Simulation summary

compound; space group; system; method; remark; result; experiment
Be-alloyed rock-salt MgO containing 1 Be in place of Mg per 16 formula units; -; monoclinic Cm film, (001) epitaxy, isotropic in-plane strain -1%, pseudocubic b ≥ a; PBEsol; not checked against measurements; "lattice constant a 4.155 Å; lattice constant b 4.155 Å; lattice constant c 4.224 Å; volume per formula unit 18.23 Å³; largest deviation of a cell angle from 90° 0.2 degrees"; -
perovskite SrTiO3; -; stress-free, space group I4/mcm, pseudocubic axes a ≤ b ≤ c; LDA; this method missed its lab check; "lattice constant a 3.844 Å; lattice constant b 3.844 Å; lattice constant c 3.874 Å; volume per formula unit 57.23 Å³"; -
zinc and molybdenum co-doped GaN, rocksalt phase, at 6.25% and 2.08% of the cation sites, respectively; -; cell and ions relaxed to zero stress, single Ga44Zn3MoN48 SQS cell; PBEsol; not checked against measurements; lattice constant a 4.234 Å; -
TiO2 crystallized in the anatase phase; -; I41/amd film, (001) orientation, biaxial strain of -0.5%, a ≤ b along the ideal anatase axes; PBEsol; not checked against measurements; "lattice constant a 3.751 Å; lattice constant b 3.751 Å; lattice constant c 9.628 Å; volume per formula unit 33.86 Å³"; -
polar orthorhombic ZrO2 (space group 29) with cation-site Er at 6.25% and compensating O vacancies on 1.56% of the O sublattice; -; (111) layer biaxially strained by 0%, one Zr30Er2O63 quasirandom cell, no configurational averaging; r2SCAN; not checked against measurements; "lattice constant a 5.290 Å; lattice constant b 5.087 Å; lattice constant c 5.130 Å"; -
cubic zinc-blende ZnO with 50% of the cations substituted by Be; -; cell and ions relaxed to zero stress, single Zn24Be24O48 SQS cell; LDA; not checked against measurements; lattice constant a 4.120 Å; -
Pca2_1 HfO2:Al with 6.25% Al on the cation sublattice and 1.56% compensating plus 3.12% uncompensated V_O on the O sublattice; -; cell and ions relaxed to zero stress, single Hf30Al2O61 SQS cell; LDA; not checked against measurements; "lattice constant a 5.160 Å; lattice constant b 4.949 Å; lattice constant c 4.965 Å"; -
rutile TiO2 with 2 B_Ti and 1 V_O per 8-f.u. cell; -; minimum-energy configuration among those examined, no residual stress, sp. gr. P1, rutile parent-cell axes (a ≤ b); LDA; "not checked against measurements; the rutile cell is probably only metastable"; "lattice constant a 4.533 Å; lattice constant b 4.606 Å; lattice constant c 2.905 Å; volume per formula unit 30.32 Å³; largest deviation of a cell angle from 90° 0.8 degrees"; -
La-Ni-In compound La11Ni4In9; Cmmm; cell edges c, a, b in order of increasing length; r2SCAN; -; "lattice constant a 15.071 Å; lattice constant b 22.535 Å; lattice constant c 3.853 Å"; a = 15.017 Å (polycrystal, powder X-ray diffraction, on the paper's own axes)
Lu-doped wurtzite AlN with Lu on 25% of cation sites; -; cell and ions relaxed to zero stress, single Al36Lu12N48 SQS cell; r2SCAN+rVV10; not checked against measurements; "lattice constant a 3.259 Å; lattice constant c 5.076 Å"; -
cubic zinc-blende AlN with 16.7% of the cations substituted by Cr; -; cell and ions relaxed to zero stress, single Al40Cr8N48 SQS cell; r2SCAN; not checked against measurements; lattice constant a 4.393 Å; -
polar orthorhombic HfO2 (space group 29) with cation-site Sc at 6.25% and compensating O vacancies on 1.56% of the O sublattice; -; (111) layer biaxially strained by +1%, one Hf30Sc2O63 quasirandom cell, no configurational averaging; r2SCAN+rVV10; not checked against measurements; "lattice constant a 5.244 Å; lattice constant b 5.035 Å; lattice constant c 5.079 Å"; -
Lu-doped rocksalt Ga0.75Sc0.25N with 12.5% of the cation sites substituted; -; cell and ions relaxed to zero stress, single Ga30Sc12Lu6N48 SQS cell; r2SCAN+rVV10; not checked against measurements; lattice constant a 4.369 Å; -
titanium-doped HfO2 in the polar Pca2_1 phase, Ti on 6.25% of cation sites; -; (111) layer biaxially strained by +1%, one Hf30Ti2O64 quasirandom cell, no configurational averaging; PBEsol; not checked against measurements; "lattice constant a 5.249 Å; lattice constant b 5.016 Å; lattice constant c 5.040 Å"; -
Ba-substituted perovskite SrTiO3 (3 Ba on Sr sites per 4 formula units); -; lowest arrangement found, (001) film at -2% biaxial strain, space group P4mm, pseudocubic axes a ≤ b; PBEsol; "not checked against measurements; for one orientation of the dopants"; "lattice constant a 3.886 Å; lattice constant b 3.886 Å; lattice constant c 4.082 Å; volume per formula unit 61.66 Å³; mean bond angle at the anions that join octahedra 173.3 degrees"; -
AgCd; Pm-3m; -; RPBE; the lattice has imaginary phonons at 295 K in one or more functionals; lattice constant a 3.4396 Å; a = 3.332 Å (β' (B2), stable below 210 °C)